DFT results

Calculations on ordered PbHf0.5Ti0.5O3 (P4mm) with LDA+U yield a V/N of 13 Å³ per atom.

Calculations on Pb5SSeTe3 (I4mm) (+1.6% uniaxial strain along [001]) with BLYP yield a V/N of 37 Å³ per atom.

With PBE, we obtain for FeMo7 (Im-3m) a V/N of 15 Å³ per atom.

Calculations on CoCuAl (Pm) (at 7.5 GPa) with EAM (force field) yield a V/N of 12 Å³ per atom.

With PBEsol, we obtain for CoFe3 (Cmmm) (+0.8% uniaxial strain parallel to [100]) a V/N of 11 Å³ per atom.

Calculations on CdMn3Te4 (P-3m1) (under 3 GPa pressure) with optB86b-vdW yield a V/N of 23 Å³ per atom.

With MS2, we obtain for 4H-carborundum a V/N of 10 Å³ per atom. Measurements on SiC (R3m) find a volume of 10.36 Å³/atom (diffraction).

With PBE, we obtain for ordered BaZr0.5Ti0.5O3 (P4/mmm) (under 2.5 GPa pressure) a V/N of 14 Å³ per atom.

With MACE-MPA-0 (machine-learned potential), we obtain for silicon(IV) oxide (SiO2) (I-4m2) a V/N of 21 Å³ per atom. When SiO2 (P3221) is measured, the volume is 12.56 Å³/atom (diffraction).

Calculations on ordered W0.5Mo0.5N (Imm2) with PBEsol yield a V/N of 10 Å³ per atom.

Calculations on NiAs-type palladium monoantimonide with PBE yield a V/N of 21 Å³ per atom. Measurements on PdSb (P63/mmc) find a volume of 20.10 Å³/atom (diffraction).

Calculations on HfN3VZr (Imm2) ((001) in-plane biaxial strain of +2%) with SevenNet-l3i5 (machine-learned potential) yield a V/N of 11 Å³ per atom.

With PBE+U, we obtain for BiCr3F12 (Im-3m) a V/N of 17 Å³ per atom.

Calculations on rock-salt ZrN (Fm-3m) with PBE yield a V/N of 12 Å³ per atom. When it is measured, the volume is 11.99 Å³/atom (diffraction).

With SCAN, we obtain for rock-salt aluminum monophosphide (Fm-3m) a V/N of 16 Å³ per atom.

Calculations on Co4Fe3Pd4Pt (Pmm2) ((010) in-plane biaxial strain of -1.5%) with PBEsol yield a V/N of 12 Å³ per atom.